{"formula": "Sn2GeSi5", "sg": "#8", "case": "uniaxially strained by -2% along [100]", "xc": "DFT-PBEsol", "V/N [Å³/atom]": 23.4}
{"formula": "titanium arsenide", "sg": "#194", "case": "uniaxially strained by -1.5% along [1-100]", "xc": "DFT-PBE", "V/N [Å³/atom]": 17.4}
{"formula": "cubic hafnium oxide", "sg": "#225", "experiment": "volume 11.15 Å³/atom (diffraction)", "xc": "PET-OMat-S (machine-learned potential)", "V/N [Å³/atom]": 10.9}
{"formula": "sinoite (disilicon dinitride oxide)", "case": "-1.5% (010) biaxial strain", "experiment": "unstrained Si2N2O (Cmc21): volume 11.82 Å³/atom (diffraction)", "xc": "DFT-PBE", "V/N [Å³/atom]": 11.9}
{"formula": "zinc-blende mercury selenide", "sg": "#216", "experiment": "volume 27.98 Å³/atom (diffraction)", "xc": "PBE+D3", "V/N [Å³/atom]": 29.4}
{"formula": "rock-salt silver chloride", "sg": "#225", "case": "initial structure: rock salt", "experiment": "volume 21.33 Å³/atom (diffraction)", "xc": "GFN1-xTB (tight binding)", "V/N [Å³/atom]": 21.7}
{"formula": "In3PAs2", "sg": "#119", "xc": "DFT-PBEsol", "V/N [Å³/atom]": 27.1}
{"formula": "NaAg3I4", "sg": "#215", "case": "-0.75% (001) biaxial strain", "xc": "GFN1-xTB (tight binding)", "V/N [Å³/atom]": 36.8}
{"formula": "In5PAs4", "sg": "#82", "case": "+2% (001) biaxial strain", "xc": "GFN1-xTB (tight binding)", "V/N [Å³/atom]": 28.1}
{"formula": "Cd3ZnSe4", "sg": "Pmc21", "xc": "Stillinger-Weber (force field)", "V/N [Å³/atom]": 26.4}
{"formula": "HfSi4C3Ge2", "sg": "#160", "xc": "rev-vdW-DF2", "V/N [Å³/atom]": 14.3}
{"formula": "CdHgSeTe", "sg": "#25", "case": "-2% (001) biaxial strain", "xc": "DFT-PBE", "V/N [Å³/atom]": 32.7}